First-principles data

r2SCAN+U run on ScWO4 (scandium tungsten oxide) (Cmmm) (remark: without scattering by spins) finished: κL along a at 300 K (BTE, r2SCAN+U) = 16.14 W m⁻¹ K⁻¹, κ_lat,b (300 K, BTE, r²SCAN+U) = 14.08 W m⁻¹ K⁻¹, r²SCAN+U Boltzmann transport lattice thermal conductivity κ_lat along [001] at 300 K = 31.84 W m⁻¹ K⁻¹, maximum directional κL at 300 K from the r2SCAN+U phonon Boltzmann transport equation = 31.84 W m⁻¹ K⁻¹, κl,avg (300 K, isotopically pure, BTE, r²SCAN+U) = 20.79 W m⁻¹ K⁻¹
r2SCAN+U run on Ni4TiGeO8 (F-43m) (remark: without scattering by spins) finished: κL along a at 300 K (BTE, r2SCAN+U) = 26.46 W m⁻¹ K⁻¹, κ_lat,b (300 K, BTE, r²SCAN+U) = 26.46 W m⁻¹ K⁻¹, r²SCAN+U Boltzmann transport lattice thermal conductivity κ_lat along [001] at 300 K = 26.46 W m⁻¹ K⁻¹, maximum directional κL at 300 K from the r2SCAN+U phonon Boltzmann transport equation = 26.46 W m⁻¹ K⁻¹, κl,avg (300 K, isotopically pure, BTE, r²SCAN+U) = 27.05 W m⁻¹ K⁻¹
r2SCAN+U run on Pr2NiZrO6 (praseodymium nickel zirconium oxide) (P2_1/c) (remark: without scattering by spins) finished: κL along a at 300 K (BTE, r2SCAN+U) = 4.55 W m⁻¹ K⁻¹, κ_lat,b (300 K, BTE, r²SCAN+U) = 3.79 W m⁻¹ K⁻¹, r²SCAN+U Boltzmann transport lattice thermal conductivity κ_lat along [001] at 300 K = 4.32 W m⁻¹ K⁻¹, maximum directional κL at 300 K from the r2SCAN+U phonon Boltzmann transport equation = 4.57 W m⁻¹ K⁻¹, κl,avg (300 K, isotopically pure, BTE, r²SCAN+U) = 4.23 W m⁻¹ K⁻¹
r2SCAN+U run on Fe8O9 (iron oxide) (P-1) (remark: without scattering by spins) finished: κL along a at 300 K (BTE, r2SCAN+U) = 3.95 W m⁻¹ K⁻¹, κ_lat,b (300 K, BTE, r²SCAN+U) = 4.21 W m⁻¹ K⁻¹, r²SCAN+U Boltzmann transport lattice thermal conductivity κ_lat along [001] at 300 K = 4.00 W m⁻¹ K⁻¹, maximum directional κL at 300 K from the r2SCAN+U phonon Boltzmann transport equation = 4.41 W m⁻¹ K⁻¹, κl,avg (300 K, isotopically pure, BTE, r²SCAN+U) = 4.10 W m⁻¹ K⁻¹
r2SCAN+U run on MgNi2F6 (magnesium nickel fluoride) (P-31m) (remark: without scattering by spins) finished: κL along a at 300 K (BTE, r2SCAN+U) = 11.93 W m⁻¹ K⁻¹, κ_lat,b (300 K, BTE, r²SCAN+U) = 11.93 W m⁻¹ K⁻¹, r²SCAN+U Boltzmann transport lattice thermal conductivity κ_lat along [001] at 300 K = 9.64 W m⁻¹ K⁻¹, maximum directional κL at 300 K from the r2SCAN+U phonon Boltzmann transport equation = 11.93 W m⁻¹ K⁻¹, κl,avg (300 K, isotopically pure, BTE, r²SCAN+U) = 11.34 W m⁻¹ K⁻¹
r2SCAN+U run on GaMoO4 (I41md) (remark: without scattering by spins) finished: κL along a at 300 K (BTE, r2SCAN+U) = 12.10 W m⁻¹ K⁻¹, κ_lat,b (300 K, BTE, r²SCAN+U) = 12.10 W m⁻¹ K⁻¹, r²SCAN+U Boltzmann transport lattice thermal conductivity κ_lat along [001] at 300 K = 12.30 W m⁻¹ K⁻¹, maximum directional κL at 300 K from the r2SCAN+U phonon Boltzmann transport equation = 12.30 W m⁻¹ K⁻¹, κl,avg (300 K, isotopically pure, BTE, r²SCAN+U) = 12.33 W m⁻¹ K⁻¹
r2SCAN+U run on MgNb4VO12 (magnesium niobium vanadium oxide) (P1) (remark: without scattering by spins) finished: κL along a at 300 K (BTE, r2SCAN+U) = 6.28 W m⁻¹ K⁻¹, κ_lat,b (300 K, BTE, r²SCAN+U) = 6.79 W m⁻¹ K⁻¹, r²SCAN+U Boltzmann transport lattice thermal conductivity κ_lat along [001] at 300 K = 4.50 W m⁻¹ K⁻¹, maximum directional κL at 300 K from the r2SCAN+U phonon Boltzmann transport equation = 6.99 W m⁻¹ K⁻¹, κl,avg (300 K, isotopically pure, BTE, r²SCAN+U) = 5.85 W m⁻¹ K⁻¹
r2SCAN+U run on delafossite cuprous chromite (remark: without scattering by spins) finished: κL along a at 300 K (BTE, r2SCAN+U) = 62.51 W m⁻¹ K⁻¹, κ_lat,b (300 K, BTE, r²SCAN+U) = 62.51 W m⁻¹ K⁻¹, r²SCAN+U Boltzmann transport lattice thermal conductivity κ_lat along [001] at 300 K = 74.79 W m⁻¹ K⁻¹, maximum directional κL at 300 K from the r2SCAN+U phonon Boltzmann transport equation = 74.79 W m⁻¹ K⁻¹, κl,avg (300 K, isotopically pure, BTE, r²SCAN+U) = 68.80 W m⁻¹ K⁻¹; vs experimental value: thermal conductivity = 5.5 W/(m K) (polycrystal, 300 K)
r2SCAN+U run on NiAlW2O8 (P1) (remark: without scattering by spins) finished: κL along a at 300 K (BTE, r2SCAN+U) = 10.09 W m⁻¹ K⁻¹, κ_lat,b (300 K, BTE, r²SCAN+U) = 7.22 W m⁻¹ K⁻¹, r²SCAN+U Boltzmann transport lattice thermal conductivity κ_lat along [001] at 300 K = 8.06 W m⁻¹ K⁻¹, maximum directional κL at 300 K from the r2SCAN+U phonon Boltzmann transport equation = 10.15 W m⁻¹ K⁻¹, κl,avg (300 K, isotopically pure, BTE, r²SCAN+U) = 8.52 W m⁻¹ K⁻¹
r2SCAN+U run on Cu2Mg3(AsO4)4 (P1) finished: κL along a at 300 K (BTE, r2SCAN+U) = 3.06 W m⁻¹ K⁻¹, κ_lat,b (300 K, BTE, r²SCAN+U) = 2.48 W m⁻¹ K⁻¹, r²SCAN+U Boltzmann transport lattice thermal conductivity κ_lat along [001] at 300 K = 3.51 W m⁻¹ K⁻¹, maximum directional κL at 300 K from the r2SCAN+U phonon Boltzmann transport equation = 3.99 W m⁻¹ K⁻¹, phonon mean free path at 50% cumulative lattice thermal conductivity at 300 K (BTE, r2SCAN+U) = 36.9 nm, κl,avg (300 K, isotopically pure, BTE, r²SCAN+U) = 3.00 W m⁻¹ K⁻¹
r2SCAN+U run on ZnNi3B4O10 (P1) (remark: without scattering by spins) finished: κL along a at 300 K (BTE, r2SCAN+U) = 6.80 W m⁻¹ K⁻¹, κ_lat,b (300 K, BTE, r²SCAN+U) = 4.04 W m⁻¹ K⁻¹, r²SCAN+U Boltzmann transport lattice thermal conductivity κ_lat along [001] at 300 K = 4.20 W m⁻¹ K⁻¹, maximum directional κL at 300 K from the r2SCAN+U phonon Boltzmann transport equation = 7.04 W m⁻¹ K⁻¹, κl,avg (300 K, isotopically pure, BTE, r²SCAN+U) = 5.17 W m⁻¹ K⁻¹
r2SCAN+U run on GdVO4 (gadolinium vanadate) (I4_1/amd) (remark: without scattering by spins) finished: κL along a at 300 K (BTE, r2SCAN+U) = 7.48 W m⁻¹ K⁻¹, κ_lat,b (300 K, BTE, r²SCAN+U) = 7.48 W m⁻¹ K⁻¹, r²SCAN+U Boltzmann transport lattice thermal conductivity κ_lat along [001] at 300 K = 9.28 W m⁻¹ K⁻¹, maximum directional κL at 300 K from the r2SCAN+U phonon Boltzmann transport equation = 9.28 W m⁻¹ K⁻¹, κl,avg (300 K, isotopically pure, BTE, r²SCAN+U) = 8.11 W m⁻¹ K⁻¹; vs experimental value: thermal conductivity = 8.5 W/(m K) (in the basal plane, 295 K, quasi-one-dimensional flash method), thermal conductivity = 12.3 W/(m K) (along c, 300 K, steady-state longitudinal heat flow)
r2SCAN+U run on huebnerite manganese tungstate (remark: without scattering by spins) finished: κL along a at 300 K (BTE, r2SCAN+U) = 5.05 W m⁻¹ K⁻¹, κ_lat,b (300 K, BTE, r²SCAN+U) = 3.61 W m⁻¹ K⁻¹, r²SCAN+U Boltzmann transport lattice thermal conductivity κ_lat along [001] at 300 K = 7.65 W m⁻¹ K⁻¹, maximum directional κL at 300 K from the r2SCAN+U phonon Boltzmann transport equation = 7.69 W m⁻¹ K⁻¹, κl,avg (300 K, isotopically pure, BTE, r²SCAN+U) = 5.45 W m⁻¹ K⁻¹
r2SCAN+U run on Mn5O8 (manganese oxide) (C2/m) (remark: without scattering by spins) finished: κL along a at 300 K (BTE, r2SCAN+U) = 10.90 W m⁻¹ K⁻¹, κ_lat,b (300 K, BTE, r²SCAN+U) = 15.14 W m⁻¹ K⁻¹, r²SCAN+U Boltzmann transport lattice thermal conductivity κ_lat along [001] at 300 K = 16.38 W m⁻¹ K⁻¹, maximum directional κL at 300 K from the r2SCAN+U phonon Boltzmann transport equation = 16.47 W m⁻¹ K⁻¹, κl,avg (300 K, isotopically pure, BTE, r²SCAN+U) = 13.75 W m⁻¹ K⁻¹
r2SCAN+U run on Y2MoO5 (yttrium molybdenum oxide) (Pnma) (remark: without scattering by spins) finished: κL along a at 300 K (BTE, r2SCAN+U) = 7.24 W m⁻¹ K⁻¹, κ_lat,b (300 K, BTE, r²SCAN+U) = 10.02 W m⁻¹ K⁻¹, r²SCAN+U Boltzmann transport lattice thermal conductivity κ_lat along [001] at 300 K = 7.51 W m⁻¹ K⁻¹, maximum directional κL at 300 K from the r2SCAN+U phonon Boltzmann transport equation = 10.02 W m⁻¹ K⁻¹, κl,avg (300 K, isotopically pure, BTE, r²SCAN+U) = 8.33 W m⁻¹ K⁻¹
r2SCAN+U run on triclinic copper tungstate (remark: without scattering by spins) finished: κL along a at 300 K (BTE, r2SCAN+U) = 5.44 W m⁻¹ K⁻¹, κ_lat,b (300 K, BTE, r²SCAN+U) = 8.42 W m⁻¹ K⁻¹, r²SCAN+U Boltzmann transport lattice thermal conductivity κ_lat along [001] at 300 K = 4.73 W m⁻¹ K⁻¹, maximum directional κL at 300 K from the r2SCAN+U phonon Boltzmann transport equation = 9.29 W m⁻¹ K⁻¹, κl,avg (300 K, isotopically pure, BTE, r²SCAN+U) = 6.46 W m⁻¹ K⁻¹
r2SCAN+U run on Ca2VO3 (P-3m1) (remark: without scattering by spins) finished: κL along a at 300 K (BTE, r2SCAN+U) = 26.75 W m⁻¹ K⁻¹, κ_lat,b (300 K, BTE, r²SCAN+U) = 26.75 W m⁻¹ K⁻¹, r²SCAN+U Boltzmann transport lattice thermal conductivity κ_lat along [001] at 300 K = 24.15 W m⁻¹ K⁻¹, maximum directional κL at 300 K from the r2SCAN+U phonon Boltzmann transport equation = 26.75 W m⁻¹ K⁻¹, κl,avg (300 K, isotopically pure, BTE, r²SCAN+U) = 26.75 W m⁻¹ K⁻¹
r2SCAN+U run on BaCu(SeO3)2 (C2/c) (remark: without scattering by spins) finished: κL along a at 300 K (BTE, r2SCAN+U) = 1.11 W m⁻¹ K⁻¹, κ_lat,b (300 K, BTE, r²SCAN+U) = 1.99 W m⁻¹ K⁻¹, r²SCAN+U Boltzmann transport lattice thermal conductivity κ_lat along [001] at 300 K = 1.55 W m⁻¹ K⁻¹, maximum directional κL at 300 K from the r2SCAN+U phonon Boltzmann transport equation = 1.99 W m⁻¹ K⁻¹, κl,avg (300 K, isotopically pure, BTE, r²SCAN+U) = 1.55 W m⁻¹ K⁻¹
r2SCAN+U+rVV10 run on In2V2O7 (indium vanadium oxide) (C2/m) (remark: without scattering by spins) finished: κL along a at 300 K (BTE, r2SCAN+U) = 4.90 W m⁻¹ K⁻¹, κ_lat,b (300 K, BTE, r²SCAN+U) = 4.54 W m⁻¹ K⁻¹, r²SCAN+U Boltzmann transport lattice thermal conductivity κ_lat along [001] at 300 K = 4.94 W m⁻¹ K⁻¹, κl,avg (300 K, isotopically pure, BTE, r²SCAN+U) = 4.78 W m⁻¹ K⁻¹, maximum directional κL at 300 K from the r2SCAN+U phonon Boltzmann transport equation = 5.05 W m⁻¹ K⁻¹
r2SCAN+U run on sarcopside-type Ni3(PO4)2 (P21/c) (remark: without scattering by spins) finished: κL along a at 300 K (BTE, r2SCAN+U) = 7.31 W m⁻¹ K⁻¹, κ_lat,b (300 K, BTE, r²SCAN+U) = 10.28 W m⁻¹ K⁻¹, r²SCAN+U Boltzmann transport lattice thermal conductivity κ_lat along [001] at 300 K = 7.87 W m⁻¹ K⁻¹, maximum directional κL at 300 K from the r2SCAN+U phonon Boltzmann transport equation = 10.28 W m⁻¹ K⁻¹, κl,avg (300 K, isotopically pure, BTE, r²SCAN+U) = 8.55 W m⁻¹ K⁻¹
r2SCAN+U run on SrZnCr(PO4)2 (P-1) (remark: without scattering by spins) finished: κL along a at 300 K (BTE, r2SCAN+U) = 1.96 W m⁻¹ K⁻¹, κ_lat,b (300 K, BTE, r²SCAN+U) = 1.90 W m⁻¹ K⁻¹, r²SCAN+U Boltzmann transport lattice thermal conductivity κ_lat along [001] at 300 K = 1.72 W m⁻¹ K⁻¹, maximum directional κL at 300 K from the r2SCAN+U phonon Boltzmann transport equation = 2.23 W m⁻¹ K⁻¹, κl,avg (300 K, isotopically pure, BTE, r²SCAN+U) = 1.87 W m⁻¹ K⁻¹
r2SCAN+U run on Mg2Ni2Ta2O9 (magnesium nickel tantalum oxide) (P-3c1) (remark: without scattering by spins) finished: κL along a at 300 K (BTE, r2SCAN+U) = 7.94 W m⁻¹ K⁻¹, κ_lat,b (300 K, BTE, r²SCAN+U) = 7.94 W m⁻¹ K⁻¹, r²SCAN+U Boltzmann transport lattice thermal conductivity κ_lat along [001] at 300 K = 8.54 W m⁻¹ K⁻¹, maximum directional κL at 300 K from the r2SCAN+U phonon Boltzmann transport equation = 8.54 W m⁻¹ K⁻¹, κl,avg (300 K, isotopically pure, BTE, r²SCAN+U) = 8.20 W m⁻¹ K⁻¹
r2SCAN+U run on La2Ni2O5 (lanthanum nickel oxide) (C2/c) (remark: without scattering by spins) finished: κL along a at 300 K (BTE, r2SCAN+U) = 3.36 W m⁻¹ K⁻¹, κ_lat,b (300 K, BTE, r²SCAN+U) = 2.44 W m⁻¹ K⁻¹, r²SCAN+U Boltzmann transport lattice thermal conductivity κ_lat along [001] at 300 K = 2.99 W m⁻¹ K⁻¹, maximum directional κL at 300 K from the r2SCAN+U phonon Boltzmann transport equation = 3.39 W m⁻¹ K⁻¹, κl,avg (300 K, isotopically pure, BTE, r²SCAN+U) = 2.94 W m⁻¹ K⁻¹
r2SCAN+U+rVV10 run on VMoO5 (vanadyl molybdate) (P4/n) (remark: without scattering by spins) finished: κL along a at 300 K (BTE, r2SCAN+U) = 7.12 W m⁻¹ K⁻¹, κ_lat,b (300 K, BTE, r²SCAN+U) = 7.12 W m⁻¹ K⁻¹, r²SCAN+U Boltzmann transport lattice thermal conductivity κ_lat along [001] at 300 K = 2.93 W m⁻¹ K⁻¹, κl,avg (300 K, isotopically pure, BTE, r²SCAN+U) = 5.78 W m⁻¹ K⁻¹, maximum directional κL at 300 K from the r2SCAN+U phonon Boltzmann transport equation = 7.12 W m⁻¹ K⁻¹
r2SCAN+U run on O'3-sodium nickel oxide (C2/m) (remark: without scattering by spins) finished: κL along a at 300 K (BTE, r2SCAN+U) = 13.19 W m⁻¹ K⁻¹, κ_lat,b (300 K, BTE, r²SCAN+U) = 30.22 W m⁻¹ K⁻¹, r²SCAN+U Boltzmann transport lattice thermal conductivity κ_lat along [001] at 300 K = 8.60 W m⁻¹ K⁻¹, maximum directional κL at 300 K from the r2SCAN+U phonon Boltzmann transport equation = 30.22 W m⁻¹ K⁻¹, κl,avg (300 K, isotopically pure, BTE, r²SCAN+U) = 17.58 W m⁻¹ K⁻¹
r2SCAN+U run on NiGeO2 (P1) (remark: without scattering by spins) finished: κL along a at 300 K (BTE, r2SCAN+U) = 2.34 W m⁻¹ K⁻¹, κ_lat,b (300 K, BTE, r²SCAN+U) = 3.15 W m⁻¹ K⁻¹, r²SCAN+U Boltzmann transport lattice thermal conductivity κ_lat along [001] at 300 K = 2.97 W m⁻¹ K⁻¹, maximum directional κL at 300 K from the r2SCAN+U phonon Boltzmann transport equation = 3.91 W m⁻¹ K⁻¹, κl,avg (300 K, isotopically pure, BTE, r²SCAN+U) = 2.77 W m⁻¹ K⁻¹
r2SCAN+U run on LaBi3Ni4O12 (lanthanum bismuth nickel oxide) (P1) (remark: without scattering by spins) finished: κL along a at 300 K (BTE, r2SCAN+U) = 2.03 W m⁻¹ K⁻¹, κ_lat,b (300 K, BTE, r²SCAN+U) = 2.05 W m⁻¹ K⁻¹, r²SCAN+U Boltzmann transport lattice thermal conductivity κ_lat along [001] at 300 K = 1.92 W m⁻¹ K⁻¹, maximum directional κL at 300 K from the r2SCAN+U phonon Boltzmann transport equation = 2.30 W m⁻¹ K⁻¹, κl,avg (300 K, isotopically pure, BTE, r²SCAN+U) = 2.01 W m⁻¹ K⁻¹
r2SCAN+U run on Mg30FeNbO32 (magnesium iron niobium oxide) (P4/mmm) (remark: without scattering by spins) finished: κL along a at 300 K (BTE, r2SCAN+U) = 18.90 W m⁻¹ K⁻¹, κ_lat,b (300 K, BTE, r²SCAN+U) = 18.53 W m⁻¹ K⁻¹, r²SCAN+U Boltzmann transport lattice thermal conductivity κ_lat along [001] at 300 K = 18.63 W m⁻¹ K⁻¹, maximum directional κL at 300 K from the r2SCAN+U phonon Boltzmann transport equation = 18.90 W m⁻¹ K⁻¹, κl,avg (300 K, isotopically pure, BTE, r²SCAN+U) = 19.25 W m⁻¹ K⁻¹
r2SCAN+U run on NiSeO4 (nickel selenate) (Cmcm) (remark: without scattering by spins) finished: κL along a at 300 K (BTE, r2SCAN+U) = 13.26 W m⁻¹ K⁻¹, κ_lat,b (300 K, BTE, r²SCAN+U) = 10.05 W m⁻¹ K⁻¹, r²SCAN+U Boltzmann transport lattice thermal conductivity κ_lat along [001] at 300 K = 9.27 W m⁻¹ K⁻¹, maximum directional κL at 300 K from the r2SCAN+U phonon Boltzmann transport equation = 13.26 W m⁻¹ K⁻¹, κl,avg (300 K, isotopically pure, BTE, r²SCAN+U) = 11.04 W m⁻¹ K⁻¹
r2SCAN+U run on LiNiVO4 (lithium nickel vanadate) (Imma) (remark: without scattering by spins) finished: κL along a at 300 K (BTE, r2SCAN+U) = 10.54 W m⁻¹ K⁻¹, κ_lat,b (300 K, BTE, r²SCAN+U) = 7.22 W m⁻¹ K⁻¹, r²SCAN+U Boltzmann transport lattice thermal conductivity κ_lat along [001] at 300 K = 8.88 W m⁻¹ K⁻¹, maximum directional κL at 300 K from the r2SCAN+U phonon Boltzmann transport equation = 10.54 W m⁻¹ K⁻¹, κl,avg (300 K, isotopically pure, BTE, r²SCAN+U) = 8.96 W m⁻¹ K⁻¹
r2SCAN+U run on Sr2NiMoO6 (I4/m) (remark: without scattering by spins) finished: κL along a at 300 K (BTE, r2SCAN+U) = 2.52 W m⁻¹ K⁻¹, κ_lat,b (300 K, BTE, r²SCAN+U) = 2.52 W m⁻¹ K⁻¹, r²SCAN+U Boltzmann transport lattice thermal conductivity κ_lat along [001] at 300 K = 3.04 W m⁻¹ K⁻¹, maximum directional κL at 300 K from the r2SCAN+U phonon Boltzmann transport equation = 3.04 W m⁻¹ K⁻¹, κl,avg (300 K, isotopically pure, BTE, r²SCAN+U) = 2.71 W m⁻¹ K⁻¹
r2SCAN+U run on NiC2O4 (nickel oxalate) (P2_1/c) (remark: without scattering by spins) finished: κL along a at 300 K (BTE, r2SCAN+U) = 13.01 W m⁻¹ K⁻¹, κ_lat,b (300 K, BTE, r²SCAN+U) = 5.07 W m⁻¹ K⁻¹, r²SCAN+U Boltzmann transport lattice thermal conductivity κ_lat along [001] at 300 K = 6.95 W m⁻¹ K⁻¹, maximum directional κL at 300 K from the r2SCAN+U phonon Boltzmann transport equation = 13.15 W m⁻¹ K⁻¹, κl,avg (300 K, isotopically pure, BTE, r²SCAN+U) = 8.13 W m⁻¹ K⁻¹